* orthorhombic La-Mn-Sn compound La3Mn4Sn4 in Immm, No. 71, (0 1 1)-oriented surface: r2SCAN work function 3.06 eV
* orthorhombic PbUO8Se2 in Pmc21, No. 26: r2SCANh volume 16.9 Å³ per atom [experimental value: volume = 16.25 Å³/atom (293 K, diffraction)]
* orthorhombic barium magnesium telluride (Ba2MgTe3) in Pnma, No. 62, compare: mixture: PBEsol volume in PBEsol 36.04 Å³ per atom, formation energy in PBEsol -1.485 eV per atom
* CdI2-type ZrTe2: rev-vdW-DF2 volume 29.8 Å³ per atom
* 3R-InAgO2, (01-12)-oriented surface: r2SCAN surface energy 0.78 J/m²
* orthorhombic Ni-Al compound Ni5Al2 in Cccm, No. 66: r2SCAN formation energy -0.36 eV per atom
* orthorhombic titanium vanadium phosphide (TiVP) in Pnma, No. 62, (1 0 1)-oriented surface: r2SCAN+rVV10 surface energy 2.69 J/m²
* monoclinic Sc2Se2S in C2/m, No. 12: HSE06, with r2SCAN's spin-orbit correction calculated band gap in the cell 1.43 eV